{"formula": "trigonal C5Si", "sg": "P3m1, trigonal", "case": "+1.5% biaxial strain in the (0001) plane, other dimensions held", "xc": "PBE", "effective mass of electrons [mₑ]": 0.43}
{"formula": "orthorhombic Pd-Ag-Sn compound Pd3Ag3Sn2", "sg": "Pmm2, orthorhombic", "xc": "PBEsol", "lowest optical phonon frequency at Γ (imaginary shown as negative) [cm^-1]": 56.95}
{"formula": "rhombohedral lutetium gallium aluminum sulfide LuGa2AlS6", "sg": "R3, rhombohedral", "case": "+3% biaxial strain in the (0001) plane", "xc": "HSE06@PBE", "calculated band-gap energy [eV]": 1.83}
{"formula": "cubic titanium germanide TiGe", "sg": "F-43m, cubic", "case": "on the lattice of PbGe", "xc": "r2SCAN", "νH": 0.252, "longitudinal sound velocity vl (polycrystalline) [km s⁻¹]": 3.254, "transverse elastic wave velocity in the polycrystal [km s⁻¹]": 1.873, "Debye temperature (elastic) [K]": 194.6}
{"formula": "FeOsBi2I2", "sg": "P2/m", "xc": "PBE", "remark": "doubtful: it includes the strain energy of another functional's geometry", "ΔEf [eV per atom]": 0.40}
{"formula": "rhombohedral tantalum niobium silicide TaNbSi2", "sg": "R-3m, rhombohedral", "xc": "r2SCAN", "DOS near EF (about ±0.2 eV) [states/eV per atom]": 0.580, "Fermi-surface average of vF [10⁵ m/s]": 5.234}
{"formula": "KScTi2O6", "sg": "Amm2", "xc": "HSE06+D3(BJ)", "calculated band-gap energy [eV]": 4.04}
{"formula": "Mg3Sb2", "sg": "P-3m1", "xc": "PBEsol", "calculated lowest direct band-gap energy E_dir [eV]": 1.085}
{"formula": "trigonal Cd-Mg-Bi compound CdMg2Bi2", "sg": "P-3m1, trigonal", "xc": "PBEsol", "bulk modulus [GPa]": 41}
{"formula": "SbIn2P3", "sg": "P-6m2", "xc": "r2SCAN+D3(BJ)", "remark": "doubtful", "DOS near EF (about ±0.2 eV) [states/eV per atom]": 0.317}
{"formula": "trigonal mercury telluride", "sg": "P3221, trigonal", "xc": "r2SCAN", "remark": "doubtful", "effective mass of electrons [mₑ]": 0.41, "expt.": "HgTe (zincblende, F-43m): electron mass 0.03 m_e (300 K, density-of-states)"}
{"formula": "Ge3Sn2SiN8", "sg": "Pm", "case": "+3% uniaxial strain along [100]", "xc": "PBEsol", "effective mass of electrons [mₑ]": 0.23}
{"formula": "tetragonal Fe-Pt-Ni compound Fe6PtNi", "sg": "P4/mmm, tetragonal", "xc": "PBEsol", "DOS near EF (about ±0.2 eV) [states/eV per atom]": 0.990, "electron spin polarization in an energy window around EF [%]": -55.31, "maximum spin magnetic moment on a single atom [μ_B]": 2.688}
{"formula": "KLiSe", "sg": "P4/nmm", "xc": "r2SCAN+D3(BJ)", "atomic volume [Å^3/atom]": 23.6, "expt.": "volume 24.62 Å³/atom (diffraction)"}
{"formula": "tetragonal yttrium indium nitride Y2In3N5", "sg": "I4/mmm, tetragonal", "case": "on the lattice of Y2Sc3N5", "xc": "PBEsol", "calculated band-gap energy [eV]": 0.33}
{"formula": "monoclinic tungsten zirconium silicide W3ZrSi5", "sg": "Cm, monoclinic", "xc": "r2SCAN+rVV10", "DOS near EF (about ±0.2 eV) [states/eV per atom]": 0.346}
{"formula": "trigonal scandium aluminum nitride ScAl5N6", "sg": "P3m1, trigonal", "xc": "PBEsol", "remark": "doubtful", "harmonic mean of the directional hole effective masses [mₑ]": 0.977}
{"formula": "rhombohedral Ag-In compound AgIn", "sg": "R-3m, rhombohedral", "xc": "revPBE", "remark": "doubtful: it includes the strain energy of another functional's geometry", "ΔEf [eV per atom]": 0.05}
{"formula": "orthorhombic WSiO4", "sg": "Pnc2, orthorhombic", "xc": "PBE", "ΔEf [eV per atom]": -1.96}
{"formula": "monoclinic gallium aluminum nitride GaAl3N4", "sg": "Pm, monoclinic", "case": "-2% biaxial strain in the (010) plane", "xc": "PBEsol", "effective mass of electrons [mₑ]": 0.29}
{"formula": "orthorhombic cadmium tin oxide CdSn2O5", "sg": "Cmcm, orthorhombic", "xc": "PBE0", "calculated lowest direct band-gap energy E_dir [eV]": 2.644}
{"formula": "cubic hafnium oxide", "case": "at 6 GPa", "xc": "LDA", "atomic volume [Å^3/atom]": 10.2, "expt.": "HfO2 (Fm-3m) at ambient pressure: volume 11.15 Å³/atom (diffraction)"}
{"formula": "orthorhombic Co-Ag-Sn compound CoAgSn8", "sg": "C222, orthorhombic", "xc": "MACE-MPA-0 (machine-learned potential)", "bulk modulus [GPa]": 52}
{"formula": "orthorhombic SnGe4Si", "sg": "Imm2, orthorhombic", "case": "+2% biaxial strain in the (001) plane", "xc": "HSE06", "calculated band-gap energy [eV]": 0.22}
{"formula": "triclinic aluminum indium tungsten oxide Al5InWO12", "sg": "P1, triclinic", "case": "+0.5% biaxial strain in the (001) plane", "xc": "PBEsol", "effective mass of electrons [mₑ]": 2.87}
{"formula": "cubic lead hafnium zirconium oxide Pb2HfZrO6", "sg": "Fm-3m, cubic", "case": "on the lattice of Pb2HfTiO6", "xc": "PBEsol", "effective mass of electrons [mₑ]": 0.25}
{"formula": "rhombohedral Zn2SSe", "sg": "R3m, rhombohedral", "case": "+0.8% uniaxial strain along [0001]", "xc": "SevenNet-0 (machine-learned potential)", "atomic volume [Å^3/atom]": 22.0}
{"formula": "germanium disulfide", "case": "sheet, +3% uniaxial strain in its plane, at right angles to a shortest lattice vector, other dimensions held", "xc": "WC", "EA [eV]": 4.48}
{"formula": "orthorhombic niobium tungsten selenide NbW3Se8", "sg": "Imm2, orthorhombic", "case": "at 2 GPa", "xc": "GFN1-xTB (tight binding)", "DOS near EF (about ±0.4 eV) [states/eV per atom]": 0.302}
{"formula": "rhombohedral Mg5STe4", "sg": "R3m, rhombohedral", "xc": "PBE", "ΔEf [eV per atom]": -0.94}
{"formula": "Y3TaO7", "sg": "C2221", "case": "-1.5% biaxial strain in the (001) plane", "xc": "MACE-MPA-0 (machine-learned potential)", "strain energy Es [meV atom⁻¹]": 4.256, "direction-averaged in-plane stress σip (positive for tension) [GPa]": -3.379}
{"formula": "sodium sulfate-III", "xc": "PBE", "density [g/cm³]": 2.578, "mean nearest-neighbor separation [Å]": 1.746, "a-axis length [Å]": 5.725, "lattice parameter b [Å]": 9.079, "lattice parameter c [Å]": 7.040, "average nearest-neighbor distance at the 4-coordinate S site [Å]": 1.498, "expt.": "density 2.697 g/cm³ (III, 298 K), a = 5.627, b = 8.966, c = 6.974 Å (diffraction, on the paper's own axes)"}